Computed values

| formula | symmetry | case | functional | remark | magnetic moment per atom [μB/atom] | experiment |
|---|---|---|---|---|---|---|
| GaNiFeMn | F-43m, #216 | at 2.5 GPa | PBEsol | - | 1.00 | GaNiFeMn (F-43m) at ambient pressure: saturation moment per atom 0.8625 μB (5 K, SQUID magnetometry) |
| Ni2Pt2Fe | C2/m, #12 | - | r2SCAN+rVV10 | - | 0.96 | - |
| CrNaCsCl6 | P312, #149 | on the lattice of CsNaMoCl6 | r2SCAN+rVV10 | - | 0.22 | - |
| Fr2MoOI5 | I4mm | -1.5% uniaxial strain along [110] | PBEsol+U | not the ground state | 0.11 | - |
| Rh2AuTi3 | P4/mmm, #123 | - | vdW-DF-cx | - | 0.11 | - |
| Cu3TiSc2 | Cmmm, #65 | - | HSE03 | - | 0.33 | - |
| Cs2MoF5 | P4/mmm | -0.75% biaxial strain in the (001) plane | r2SCAN+D3(BJ)-ATM | not the ground state | 0.38 | - |
| In2TiZrSc2 | P-3m1, #164 | - | r2SCAN | - | 0.61 | - |